First-principles data

We ran PET-OMAD-S (machine-learned potential) on In$_{2}$Ga$_{2}$As$_{3}$P (space group P3m1, #156) (+2% biaxial strain in the (10-10) plane) and found that its volume is 25.4 Å³/atom. When Ge$_{3}$Si$_{3}$N$_{8}$ (space group P-6, #174) (+0.8% biaxial strain in the (0001) plane) is calculated with PET-OMat-S (machine-learned potential), the volume is 11.8 Å³/atom. When PtNi3Ge4 (space group Pm) (-0.5% biaxial strain in the (100) plane) is calculated with PBE, the density of states within about 0.2 eV of the Fermi level is 0.348 states/eV per atom, the energy relative to the unstrained cell is 0.357 meV/atom and the mean in-plane stress, positive in tension is -0.875 GPa. When Sb$_{2}$Se$_{2}$Te (space group R-3m, #166) (+2% biaxial strain in the (0001) plane) is calculated with r2SCAN+rVV10, the energy relative to the unstrained cell is 5.935 meV/atom and the mean in-plane stress, positive in tension is 1.618 GPa. When CsRbSnBr2Cl4 (space group I-4m2) (+3% shear strain between [100] and [001]) is calculated with HSE06@PBE, the calculated band gap is 3.18 eV. We ran PET-OMat-S (machine-learned potential) on BaHf2O6Sr (space group #123) (uniaxial [110] strain of -1.2%) and found that its energy relative to the unstrained cell is 0.113 meV/atom and its uniaxial stress, positive in tension is -1.943 GPa. We ran PBE on t-Te and found that its lowest optical phonon at the zone centre (negative if imaginary) is 81.50 cm⁻¹. When Mg3Sb2 (space group Pn-3m) is calculated with MACE-MPA-0 (machine-learned potential), the volume is 30.0 Å³/atom. Experiment gives Mg3Sb2 (P-3m1) a volume of 26.18 Å³/atom (diffraction). We ran MACE-MPA-0 (machine-learned potential) on GeSn4 (space group R-3m) and found that its energy of formation is 0.04 eV/atom. We ran PBEsol on In2PSb (space group P3m1) and found that its volume is 29.8 Å³/atom. We ran PBE on Al (space group Fm-3m, #225) and found that its density of states within about 0.2 eV of the Fermi level is 0.378 states/eV per atom and its mean Fermi velocity is 14.85 10⁵ m/s. We ran PET-OMat-S+D3(BJ) (machine-learned potential) on wurtzite ZnO (+0.75% uniaxial strain along [11-20]) and found that its energy relative to the unstrained cell is 0.261 meV/atom and its uniaxial stress, positive in tension is 0.884 GPa.